DFT results

1. CrO5V (No. 8): r²SCAN+U V/N 13 Å³ per atom
2. Ge3S4F4 (P-4): hybrid DFT (HSE06) calculated band gap 4.0 eV
3. Ir2OsRu (No. 160): DFT (r2SCAN) formation enthalpy 0.0 eV/atom
4. BFO (No. 45): r²SCAN+D4 V/N 9 Å³ per atom
5. AgH5Na2Sr (No. 140): DFT (r2SCAN) magnetic moment 0.0 μB/atom
6. AlGaPSe (No. 160): optB86b-vdW formation enthalpy -0.6 eV/atom
7. HfPt5 (11-20) (No. 189): DFT (r2SCAN) surface energy per unit area 1.8 J/m^2
8. BCV2 (No. 63): r²SCAN+rVV10 mass per unit volume 5.72 g/cm^3, energy above the convex hull of competing phases 42 meV atom⁻¹, cohesive energy (E_coh) 6.71 eV/atom, electronic DOS g(EF) 0.49 per eV per atom
9. Ga2MgSe4 (No. 164): HSE06+D3 formation enthalpy -0.9 eV/atom
10. Au2CaO4 (No. 88): r²SCAN+rVV10 V/N 13 Å³ per atom; vs lab value: volume = 12.86 Å³/atom (diffraction)
11. Hg5In2Te8 (No. 115): DFT (PBE) calculated band gap 0.0 eV; vs lab value: Hg5In2Te8 (F-43m): band gap = 0.7 eV (298 K)
12. OV⁰ defect with two cap-site Ge atoms in cubic SiC strained by (−0.5%, −0.5%, −1.5%): ΔSCF r²SCAN zero-phonon line energy 1.163 eV
13. AsPdSr (No. 194): r²SCAN+rVV10 magnetic moment 0.0 μB/atom
14. BaLaCu4 (P6/mmm): DFT (r2SCAN) mass per unit volume 6.51 g/cm^3, energy above the convex hull of competing phases 24 meV atom⁻¹, cohesive energy (E_coh) 3.69 eV/atom, electronic DOS g(EF) 0.63 per eV per atom
15. Br4ErK (No. 13): DFT (r2SCAN) (remark: 4f moments left out) magnetic moment 0.0 μB/atom
16. SiO2: α-quartz with 2 C and 1 N added, and 2 O removed, in charge state +1, structure d764ed: PBEsol energy referenced to the starting point -6.18 eV
17. Ge2IrPr (No. 71): DFT (r2SCAN) (remark: 4f levels left out) calculated band gap 0.0 eV
18. La2O2Te (No. 139): hybrid DFT (HSE06) calculated Eg^dir 3.05 eV
19. GdPt2Sn (11-22) (No. 194): PET-MAD, on a structure that it relaxed and DFT didn't C adsorption energy from a machine-learned potential (structure relaxed with the same potential) 2.57 eV, energy of adsorption of CH3 from a machine-learning force field (MLFF) at the MLFF-relaxed geometry -0.42 eV, carbon adsorption energy minus CH3 adsorption energy, relaxed and evaluated with a machine-learning interatomic potential 2.99 eV
20. Au3LaO6 (0 0 1) (No. 12): HSE06, with the vacuum from r²SCAN+rVV10 ionization energy (HSE06) 6.63 eV, E_vac − EC (HSE06) 4.10 eV
21. Li3O3Sb (No. 148): DFT (r2SCAN) V/N 14 Å³ per atom
22. L10 HgPd (0 0 1): DFT (r2SCAN) vacuum work function 4.2 eV
23. Cs2Se3Si (No. 12): hybrid DFT (HSE06) calculated Eg^dir 3.26 eV
24. NaCl-type HgTe (3 1 1), another cut: DFT (PBE) (remark: perhaps lowered by a distortion) surface energy per unit area 0.2 J/m^2
25. Pr2FeCoSi6 (Cm): DFT (r2SCAN) formation enthalpy -0.5 eV/atom
26. H2N–Si–CH2–Si–OH dimers at +0.5% strain: DFT (PBE) combined strain and steric hindrance energy 0.13 eV per dimer
27. Ba2Ir3PtSn4 (No. 99): DFT (PBE) calculated band gap 0.0 eV
28. MgSeO3 (R-3): HSE06+D3 magnetic moment 0.0 μB/atom
29. 4H polytype of SiC containing 10^20.7 Al dopant atoms/cm³ after growth at 2000 °C in a 10^−1 bar hydrogen ambient with anion share 1: r²SCAN (remark: hydrogen from H2 or its compound with the anion, whichever gives it the lower chemical potential) log10 hole carrier concentration (cm-3) 20.70, EA − EV 0.160 eV, supersaturation expressed as a chemical potential difference 0.213 eV
30. WC-type AsTa (11-20): r²SCAN+rVV10 surface energy per unit area 2.4 J/m^2
31. Br6Cd2Sr (No. 162): DFT (r2SCAN) conduction-band effective mass 0.37 m₀
32. BiPb2Te4 (No. 166), compare: mixture: BEEF-vdW against the same mixture formation energy from competing phases (BEEF-vdW) 70 meV atom⁻¹